Within r2SCAN+SOC, Mo₄Sr₂Si₃GeC₂ (No. 107) is found to have a volume of 17 Å3/atom.
Within vdW-DF3-opt2, Ta₂CSi (No. 31) is found to have a volume of 14 Å3/atom.
Within vdW-DF2, AuF2 (Cmce) (+2% uniaxial strain along [001]) is found to have a volume of 16 Å3/atom.
Within DFT (r2SCAN), PtNb₇ (No. 123) is found to have a volume of 18 Å3/atom.
SnCs₂Cl₄Br₂ (No. 139) was studied in PET-MAD-S 1.6 (machine-learned potential), where its volume equals 33 Å3/atom.
Sc4TeSe5 (C2) was studied in AM05, where its volume equals 25 Å3/atom.
Within DFT (PBEsol), Zn₂BaO₃ (No. 71) is found to have a volume of 13 Å3/atom.
lead(II) titanate (No. 11) (+1.5% equibiaxial strain in (100)) was studied in DFT (r2SCAN), where its volume equals 16 Å3/atom. As measured, unstrained PbTiO3 (P4mm) has a volume of 12.62 Å³/atom (298 K, diffraction).
Within rSCAN, Al₂Se₂Te (No. 109) (-1.5% uniaxial deformation along [100]) is found to have a volume of 29 Å3/atom.
AgPdZrMg (No. 216) was studied in optB86b-vdW, where its volume equals 18 Å3/atom.
Within vdW-DF2, Ru₃CN₂ (No. 38) is found to have a volume of 12 Å3/atom.
CaB₂ZrO₆ (No. 167) was studied in hybrid DFT (HSE06), where its volume equals 11 Å3/atom.
Within PET-OMAD-S+D3(BJ) (machine-learned potential), half-Heusler IrTiSb (+1.2% uniaxial deformation along [110]) is found to have a volume of 18 Å3/atom.
Sr₂BaO₃ (No. 71) was studied in DFT (r2SCAN), where its volume equals 19 Å3/atom.
brownmillerite In₂Sr₂O₅ was studied in PET-OMAD-S (machine-learned potential), where its volume equals 15 Å3/atom. Experimentally, it has a volume of 15.46 Å³/atom (diffraction).
D022 NbAl3 (I4/mmm) was studied in DFT (PBEsol), where its volume equals 16 Å3/atom.
LuCo (P21/m) was studied in hybrid DFT (HSE06) (remark: doubtful: it relaxed to a cell whose proportions differ from the given one's by over 8%), where its volume equals 19 Å3/atom.
NiAl4Pb (P4/mmm) was studied in DFT (PBEsol), where its volume equals 19 Å3/atom.
Within optB88-vdW, InZn₃Ba (No. 107) is found to have a volume of 24 Å3/atom.
CrB-type manganese monoboride was studied in vdW-DF-cx, where its volume equals 8 Å3/atom. In the lab, MnB (Pnma) shows a volume of 8.58 Å³/atom (diffraction).
InCoSi (No. 11) was studied in DFT (PBEsol), where its volume equals 15 Å3/atom.
zirconium disulphide (No. 166) (+3% equibiaxial strain in (0001)) was studied in r2SCAN+rVV10, where its volume equals 24 Å3/atom.
CaBa₂B₂S₆ (No. 12) was studied in hybrid DFT (HSE06), where its volume equals 24 Å3/atom.
palladium was studied in AM05, where its volume equals 14 Å3/atom. In the lab, it shows a volume of 14.75 Å³/atom (diffraction).
Within hybrid DFT (HSE06), K2NaZnF6 (I4/m) is found to have a volume of 15 Å3/atom.
Ca₄SeS₅ (No. 8) was studied in OFR2, where its volume equals 22 Å3/atom.
L12 titanium trialuminide (No. 221) was studied in hybrid DFT (HSE06), where its volume equals 15 Å3/atom.
Within PET-MAD-S 1.6 (machine-learned potential), calcium metaantimonate (No. 12) is found to have a volume of 14 Å3/atom. As measured, CaSb2O6 (P-31m) has a volume of 13.27 Å³/atom (294 K, diffraction).
ceria (ceric oxide) (No. 225) (+1.6% uniaxial deformation along [110]) was studied in DFT (r2SCAN), where its volume equals 13 Å3/atom. In experiments on unstrained CeO2 (Fm-3m), the volume is 13.18 Å³/atom (298 K, diffraction).
Within DFT (LDA), Ge₂TeSe₄S₂ (No. 5) (-3% uniaxial deformation along [010]) is found to have a volume of 22 Å3/atom.
Within DFT (LDA), AuIr₂Y₃ (No. 123) is found to have a volume of 20 Å3/atom.
TlHTe (No. 2) was studied in r2SCAN+D3(BJ), where its volume equals 30 Å3/atom.